crystal; space group; system; method; remark; V/N [Å³ per atom]; lab value
Mg7Se5Te2; R3m; -1% strain applied along the [11-20] axis; PET-OMat-S (machine-learned potential); -; 29; -
TiTaCo4Pt2; Pmm2; -; DFT (LDA); doubtful; 12; -
Li3Ag2Cu; Amm2; (001) in-plane biaxial strain of -2%; r2SCAN+rVV10; -; 15; -
GeBi4STe6; P-3m1; -; r2SCAN+rVV10; -; 32; -
Ru4Ni5; I4/m; -; DFT-PBEsol; -; 12; -
MoMnFeAl; F-43m; -; DFT-r2SCAN; -; 12; -
Hf3Co3GeSi2; P-6; -; DFT-PBEsol; -; 14; -
Ge2PtSe2Te2; C2/m; -; r2SCAN+rVV10; -; 25; -
InAlSbAs; P3m1; -; DFT-HSE06; -; 29; -
RuCoNiAl3; P-3m1; P-3m1 order with 100% unlike pairs; DFT-r2SCAN; -; 12; -
face-centered cubic Pt; -; -3.6% strain applied along the [001] axis; DFT-PBEsol; -; 15; unstrained Pt (Fm-3m): volume 15.09 Å³/atom (diffraction)
BeSe2; P6_3/mmc; at 2 GPa; GFN1-xTB (tight binding); -; 18; -
V2CrMn; Fm-3m; -; SOGGA11; -; 13; -
Ga6Se3S2; R-3m; -; DFT-r2SCAN; -; 21; -
MnFe2Al; P4/mmm; -; PET-OMat-S (machine-learned potential); -; 12; -
PdPt3In4; Im-3m; +0.75% strain applied along the [110] axis; CHGNet 0.3.0 (machine-learned potential); -; 18; -
CePt4In; F-43m; (001) in-plane biaxial strain of -1%; DFT-PBEsol; -; 18; -
Nb4VRu5; P4/mmm; -; GAM; -; 15; -
Ni7Ge; P-6m2; -; rVV10; -; 11; -
CoAl2; Fm-3m; -; DFT-r2SCAN; -; 15; -
Ba2Ag4In3Ga; P-4m2; -; MACE-MPA-0 (machine-learned potential); -; 27; -
BaSrSc4O8; F-43m; -; SevenNet-0 (machine-learned potential); -; 15; -
CdSiBr6; R-3; -; BEEF-vdW; -; 29; -
MnCu2Zn; P4/mmm; (001) in-plane biaxial strain of -1%; MACE-MPA-0 (machine-learned potential); doubtful: it relaxed to a cell whose proportions differ from the given one's by over 8%; 13; -
As2Te3; C2/m; -; DFT (LDA); -; 28; -
MgHgZn2Te2Se2; P1; -; DFT-HSE06; -; 28; -
MoS2; P-6m2; -; PET-OMat-S+D3(BJ) (machine-learned potential); -; 19; MoS2 (R3m): volume 17.61 Å³/atom (diffraction)
Al2W2O7; C2/m; -; DFT-PBEsol; -; 11; -
CdTe; Pnma; -; HSE06+D3(BJ); -; 31; CdTe (F-43m): volume 34.01 Å³/atom (diffraction)
Fr5BrClI3; P1; Cm order with 37% unlike pairs; PET-MAD-S 1.6 (machine-learned potential); -; 55; -
C4H5BrN2O; P-1; -; rVV10; -; 11; volume 11.53 Å³/atom (293 K, diffraction)
PdPtAgZn; I4/mmm; -; AM05; -; 15; -